DFT results

With PBE+D3(BJ), we obtain for In3Sb3SeTe8 [Cm] ((001) in-plane biaxial strain of -0.8%) a cell volume per atom of 30 Å³ per atom.
Calculations on Ga4ZnCdO8 [C2/m] ((001) in-plane biaxial strain of -0.5%) with SevenNet-0 (machine-learned potential) yield a cell volume per atom of 11 Å³ per atom.
With SevenNet-l3i5 (machine-learned potential), we obtain for PdPtGe [P-62m] a cell volume per atom of 16 Å³ per atom.
Calculations on hexagonal Co2Ge [P63/mmc] (at 10 GPa) with PET-MAD-S 1.6 (machine-learned potential) yield a cell volume per atom of 11 Å³ per atom.
Calculations on Sn4Fe6EuGe2 [P6/mmm] with PBE+U yield a cell volume per atom of 17 Å³ per atom.
Calculations on TaBiSr2O6 [I4/m] with DFT (LDA) yield a cell volume per atom of 14 Å³ per atom.
Calculations on cubic perovskite SnPbO3 with vdW-DF-C09 yield a cell volume per atom of 14 Å³ per atom. When SnPbO3 (Fd-3m) is measured, the volume is 15.39 Å³/atom (diffraction).
Calculations on SnSi2O6 [C2] with rigid-ion Morse (force field) (remark: doubtful: it relaxed to a cell whose proportions differ from the given one's by over 8%) yield a cell volume per atom of 15 Å³ per atom.
Calculations on CsCl-type NaI with PW91 yield a cell volume per atom of 33 Å³ per atom. In the lab, NaI (Fm-3m) shows a volume of 33.90 Å³/atom (diffraction).
Calculations on TiMoN [I-4m2] with DFT-r2SCAN yield a cell volume per atom of 12 Å³ per atom.
With MACE-MPA-0 (machine-learned potential), we obtain for Sr2HfRuO6 [I4/m] a cell volume per atom of 13 Å³ per atom.
With PET-MAD-S 1.6 (machine-learned potential), we obtain for Ru7B3 [P63mc] ((10-10) in-plane biaxial strain of -1%) a cell volume per atom of 11 Å³ per atom. Experimentally, unstrained Ru7B3 (P63mc) has a volume of 11.37 Å³/atom (diffraction).
Calculations on PdMn2Ru [P4/mmm] with DFT-PBEsol yield a cell volume per atom of 13 Å³ per atom.
Calculations on ZnMg3O4 [P4/mmm] with PET-MAD-S 1.6 (machine-learned potential) yield a cell volume per atom of 9 Å³ per atom.
With vdW-DF-cx, we obtain for CdRbSb [P4/nmm] a cell volume per atom of 34 Å³ per atom.
With r2SCAN+rVV10, we obtain for orthorhombic SiSe2 a cell volume per atom of 28 Å³ per atom. Measurements on SiSe2 (Ibam) find a volume of 28.25 Å³/atom (diffraction).
Calculations on C49 ZrSi2 ((001) in-plane biaxial strain of -0.5%) with SevenNet-l3i5 (machine-learned potential) yield a cell volume per atom of 17 Å³ per atom. Experimentally, unstrained ZrSi2 (Cmcm) has a volume of 16.71 Å³/atom (diffraction).
Calculations on MgI2 [R-3m] ((0001) in-plane biaxial strain of -1.6%) with SevenNet-l3i5+D3(BJ) (machine-learned potential) yield a cell volume per atom of 33 Å³ per atom. In experiments on unstrained MgI2 (P-3m1), the volume is 34.18 Å³/atom (150 K, diffraction).
With DFT-PBEsol, we obtain for Al2PAs [R3m] (-1% biaxial strain in the (0001) plane) a cell volume per atom of 21 Å³ per atom.
With PET-MAD-S 1.6 (machine-learned potential), we obtain for 6H-ZnS [P63mc] (started as P63mc (form 2)) a cell volume per atom of 20 Å³ per atom. Experiment gives ZnS (8-layer polytype, P63mc) a volume of 19.71 Å³/atom (diffraction).
With DFT-PBE, we obtain for CuIO3 [P63] a cell volume per atom of 15 Å³ per atom.
With DFT-PBEsol, we obtain for Co2PdFe [I4/mmm] ((001) in-plane biaxial strain of -2.4%) a cell volume per atom of 12 Å³ per atom.
Calculations on CoInTeSe [P3m1] with DFT-PBEsol yield a cell volume per atom of 22 Å³ per atom.
With DFT-r2SCAN, we obtain for CSiO4 [P-3m1] a cell volume per atom of 14 Å³ per atom.
With DFT-PBE, we obtain for Zn2CdO3 [P3m1] ((0001) in-plane biaxial strain of +2%) a cell volume per atom of 14 Å³ per atom.
Calculations on In2CS [R3m] ((0001) in-plane biaxial strain of +1%) with PET-OMat-S (machine-learned potential) yield a cell volume per atom of 22 Å³ per atom.
Calculations on half-Heusler FeNbSb with WC yield a cell volume per atom of 17 Å³ per atom.
With DFT (LDA), we obtain for Ga7N4As3 [R3m] a cell volume per atom of 16 Å³ per atom.
Calculations on CuNbS3 [R3c] with MACE-MPA-0+D3(BJ) (machine-learned potential) yield a cell volume per atom of 18 Å³ per atom.
Calculations on Si4GeC3 [P-43m] ((001) in-plane biaxial strain of -2%) with DFT-PBE yield a cell volume per atom of 13 Å³ per atom.
With DFT-PBEsol, we obtain for Sc4ZnMgO8 [F-43m] a cell volume per atom of 12 Å³ per atom.
With DFT-PBEsol, we obtain for CsInCl4 [R-3m] a cell volume per atom of 30 Å³ per atom.